Q: What does optB88-vdW//rev-vdW-DF2 give for TiCl4 in P21/c (remark: not checked against measurements; has imaginary modes)?
A: The enthalpy of formation is -1.83 eV atom⁻¹.

Task: estimate the r2SCAN+rVV10//rev-vdW-DF2 result for Cu9Al4 in P-43m.
Answer: enthalpy of formation -0.23 eV atom⁻¹
When it is measured, the formation enthalpy is -294 kJ/mol, or -0.234 eV/atom (298 K).

Q: What does RPBE//rev-vdW-DF2 give for WOCl4 in I4 (remark: not checked against measurements; has imaginary modes)?
A: The enthalpy of formation (from solid W and O₂ gas and Cl₂ gas) is -1.12 eV atom⁻¹.

Q: What does optB88-vdW//rev-vdW-DF2 give for Nb7P4 in C2/m (remark: not checked against measurements)?
A: The enthalpy of formation (from solid Nb and black phosphorus) is -0.85 eV atom⁻¹.

Task: estimate the RPBE//rev-vdW-DF2 result for Zr3Al2 in P42/mnm.
Answer: enthalpy of formation -0.40 eV atom⁻¹
In experiments on it, the formation enthalpy is -245 kJ/mol, or -0.5079 eV/atom (tetragonal Al2Zr3 type (tP20), 298 K, solution calorimetry in liquid Al).

Q: What does rev-vdW-DF2 give for PtI3 in C2/c (remark: not checked against measurements)?
A: The enthalpy of formation (from solid Pt and I₂ gas) is -0.43 eV atom⁻¹.

Task: estimate the r2SCAN+rVV10//rev-vdW-DF2 result for O1-CoO2 in P-3m1 (remark: not checked against measurements; has imaginary modes; open d shells are described poorly without a U).
Answer: enthalpy of formation -1.06 eV atom⁻¹

Q: What does RPBE//rev-vdW-DF2 give for anti-CdI2-type Ti2O in P-3m1 (remark: not checked against measurements)?
A: The enthalpy of formation is -1.66 eV atom⁻¹.